Measurements on ZnFe2As2O10H2 (P21/c) find a volume of 10.94 Å³/atom (diffraction). Within r2SCAN+U, wilhelmkleinite (ZnFe2As2O10H2) is found to have a mean atomic volume of 11.1 Å^3/atom.